First-principles data

BaSrHfSnO6 [F-43m] / GGA-PBEsol / formation energy from the elements -2.9 eV/atom
C7HfTa4W2 [R3m] / PET-OMat-S (machine-learned potential) / formation energy from the elements -0.5 eV/atom
AlO6Sc2Y [R32] / r2SCAN meta-GGA / calculated minimum direct band gap 4.143 eV
Cu4HN [P-43m], +2.4% (001) biaxial strain / PET-OMat-S (machine-learned potential) / energy difference ΔE with respect to the unstrained lattice 1.175 meV/atom / avg. in-plane stress (+ = tension) 0.903 GPa
K3NaO6Te2 [P-3], -3.6% biaxial (0001) strain at constant perpendicular cell length / GGA-PBEsol / calculated bandgap energy 3.5 eV
Li2NbO6Ta [R3] / GW (G0W0@PBE) / calculated minimum direct band gap 5.124 eV
ThTc2Si2 [I4/mmm], +0.8% biaxial strain in the (001) plane / r2SCAN meta-GGA / lowest q = 0 optical phonon frequency ν_opt (minus sign if imaginary) 75.44 cm^-1
Al3PAsSb [Imm2] / PET-OMAD-S+D3(BJ) (machine-learned potential) / bulk modulus B 71 GPa
AlB5N6 [P-62m], +1.5% uniaxial deformation along [1-100] / rev-vdW-DF2 / cell volume per atom 10 A^3/atom
AlGaP2 [Pmc21], -1.2% uniaxial deformation along [001] / GGA-PBE / hole eff. mass (directional harmonic avg.) 0.372 m0 / energy difference ΔE with respect to the unstrained lattice 1.540 meV/atom / uniaxial tensile stress (negative in compression) -1.932 GPa
HfO4Zr [P-4m2] / rev-vdW-DF2 / lowest q = 0 optical phonon frequency ν_opt (minus sign if imaginary) 104.4 cm^-1
HfMoN3Ti [I4mm] / GGA-PBEsol / formation energy from the elements -1.4 eV/atom
Mn2O5Sr2 [P4/mmm], collinear AFM, moments changing sign from one (100) plane to the next / DFT-LDA / net magnetization 0.0 μB per atom
InN2Sc [P3m1], +1% (0001) biaxial strain / GW (G0W0@PBE) / calculated bandgap energy 2.1 eV
AuBiNa4S4 [C2/m], -2.4% uniaxial deformation along [010] / PET-MAD-S 1.6 (machine-learned potential) / energy difference ΔE with respect to the unstrained lattice 3.259 meV/atom / uniaxial tensile stress (negative in compression) -1.791 GPa
Ba3In2O6 [I4/mmm], +2.4% [001] uniaxial strain, lateral dimensions fixed / HSE06 hybrid DFT / calculated bandgap energy 2.3 eV [expt.: unstrained Ba3In2O6 (tetragonal, I4/mmm): band gap 2.8 eV (powder)]